Crystal	Symmetry	Case	experiment	Functional	Remark	Calculated direct band gap [eV]
Cu3Al3SiSe8	P-4, #81	-	-	GW (G0W0 from r2SCAN)	-	2.295
CaGeO3 perovskite	Pnma, #62	+0.5% uniaxial strain along [001]	-	HSE06	-	3.949
Li3N	Pm-3m, #221	-2% uniaxial strain along [001]	-	BEEF-vdW	-	1.759
Pb3Sn2S4Se	R3m, #160	-0.8% biaxial strain in the (0001) plane	-	r²SCAN	doubtful: the gap is so narrow that the bands may be crossed or inverted	0.140
AuI	C2/m, #12	-	-	DD-RSH-CAM	-	3.001
Lu2Si2O7	C2/m	-	optical gap = 7.15 eV (10 K, exciton peak in synchrotron VUV luminescence excitation)	DD-RSH-CAM+SOC	-	8.699
AgCNS	C2/c, #15	-	-	DD-RSH-CAM	-	4.845
rhombohedral BiFeO3	R3c, #161	-2% biaxial strain in the (0001) plane	-	r²SCAN	-	1.948
Cd4SSeTe2	P3m1, #156	-	-	DD-r2SCANH	-	1.286
BeHg2Zn2Se5	I-4m2, #119	+2.4% uniaxial strain along [100], other dimensions held	-	r²SCAN	-	0.728
tetragonal BaO2	-	+3.6% shear strain between [001] and [110]	-	HSE06	-	3.849
3R-InSe	-	-	smallest direct gap = 1.35 eV (rhombohedral)	HSE06+D3(BJ)	-	1.152
Ga5N2As3	I-4m2, #119	-	-	PBEsol0	-	1.395
Mg2CdO3	P-3m1	-0.8% biaxial strain in the (10-10) plane	-	HSE06	-	3.707
MgTiIrAl	F-43m, #216	+0.8% biaxial strain in the (001) plane	-	TASK	-	1.802
SiSn	P63mc	-	-	HSE12	-	1.151